Computed values

TiMnCoSn [F4̄3m], biaxially strained by +3% in the (001) plane, cell otherwise fixed
functional: hybrid DFT (HSE06)
lowest zone-center optical phonon frequency (negative if imaginary): 203.8 cm^-1

Hf2Pd3Ag [P4mm]
functional: LAK
density of electronic states g(E) within roughly 0.2 eV on either side of the Fermi level: 0.337 states/eV per atom

Be₄Si₃CN₈ [C2], [001] axis strained uniaxially by -3.6%
functional: WC
calculated minimum direct band gap: 3.551 eV

m-LaNbO₄, biaxially strained by +2.4% in the (001) plane, cell otherwise fixed
functional: hybrid DFT (HSE06)
calculated electronic band gap: 5.5 eV
expt.: unstrained LaNbO4 (monoclinic fergusonite, C2/c): band gap 4.35 eV (powder, UV-vis diffuse reflectance)

Hg3Ga3S3Te2Se [P31m]
functional: DFT (LDA)
density of electronic states g(E) within roughly 0.4 eV on either side of the Fermi level: 0.228 states/eV per atom

NbMo₄Pt₂Rh [P4̄m2]
functional: SOGGA11
formation energy from the elements: -0.3 eV atom⁻¹

Y₃TaS₇ [Cmcm]
functional: r2SCAN+D3(BJ)
remark: doubtful
average ε∞: 8.682
polarization-averaged long-wavelength refractive index: 2.947

SnSi₂P₃ [P1]
functional: DFT-PBEsol
remark: doubtful: the gap is so narrow that the bands may be inverted
harmonic mean of the directional hole effective masses: 0.349 mₑ

MgGa₂ [R3̄m]
functional: DFT-PBEsol
lowest zone-center optical phonon frequency (negative if imaginary): 135.4 cm^-1

MoPt [Pmma]
functional: DFT (r2SCAN)
transverse acoustic velocity vT in polycrystalline form: 3.061 km s⁻¹
Debye temperature ΘD from the average sound velocity: 410.5 K

Mg₆SiO₈ [Fm3̄m]
functional: PET-OMat-S (machine-learned potential)
lowest zone-center optical phonon frequency (negative if imaginary): 208.7 cm^-1
κl,avg (300 K): 13.96 W m-1 K-1
mean κ_lat of the monoisotopic crystal at T = 300 K: 14.34 W m-1 K-1

ScVF6 [Fm-3m]
functional: DFT (r2SCAN)
remark: doubtful: the run may have ended in a false, metastable or unconverged electronic or spin state
density of electronic states g(E) within roughly 0.4 eV on either side of the Fermi level: 0.499 states/eV per atom
maximum zone-centre phonon frequency ω_max of the modelled cell: 583.0 cm^-1

Si5C [P3m1], -1.6% biaxial strain in the (0001) plane
functional: MACE-MPA-0 (machine-learned potential)
E_strained − E_unstrained: 3.573 meV per atom
mean in-plane normal stress in the tension-positive convention: -2.064 GPa

LaHBrI [R3m], at 1 GPa
functional: HSE06+D3
unit-cell edge length a: 4.122 Å
lattice parameter c: 21.87 Å
density: 5.366 g cm⁻³
mean nearest-neighbor separation: 2.753 Å
smallest first-neighbour distance of lanthanum: 2.380 Å
longest La–X distance (X = first-shell neighbor): 2.380 Å

W₂InGaO₈ [Imm2], pressurized to 1.5 GPa
functional: HSE12
density of electronic states g(E) within roughly 0.4 eV on either side of the Fermi level: 0.206 states/eV per atom

Rb₂CrBr₄ [I4/mmm], constrained to the Rb₂CrCl₄ lattice
functional: r2SCAN+rVV10
density of electronic states g(E) within roughly 0.2 eV on either side of the Fermi level: 0.126 states/eV per atom
spin polarisation near the Fermi level: 100 %
largest atomic spin magnetic moment: 3.647 μ_B

BaCaF₂ [R3̄m], [112̄0] axis strained uniaxially by -0.8%
functional: hybrid DFT (HSE06)
volume per atom: 26 Å3/atom

Zn₂SiO₄ [P3̄m1]
functional: rigid-ion Morse (force field)
second-order elastic constant C44: 71.65 GPa
ν_VRH: 0.307
longitudinal acoustic velocity (polycrystalline average): 6.205 km s⁻¹
transverse acoustic velocity vT in polycrystalline form: 3.273 km s⁻¹
Debye temperature ΘD from the average sound velocity: 499.3 K
expt.: Zn2SiO4 (willemite, R-3): Debye temperature 815 K (298 K, calorimetric, effective value from heat capacity at room temperature)

fluorite-type SrCl2 [Fm-3m], -2.4% uniaxial strain along [110], other dimensions held
functional: r2SCAN+D3(BJ)
lowest zone-center optical phonon frequency (negative if imaginary): 149.0 cm^-1

TiV₂RuN₂ [Imm2]
functional: DFT-PBEsol
lowest zone-center optical phonon frequency (negative if imaginary): 134.0 cm^-1

BeMg₃Se₂Te₂ [Pmm2]
functional: DFT-PBEsol
B0: 47 GPa

Nb₂W₂RuC₅ [P3m1]
functional: rSCAN
formation energy from the elements: -0.1 eV atom⁻¹

BaSnF₆ [Cmme]
functional: SevenNet-l3i5+D3(BJ) (machine-learned potential)
volume per atom: 15 Å3/atom

SrCu₂Ga₃ [P6/mmm]
functional: DFT-PBEsol
B0: 80 GPa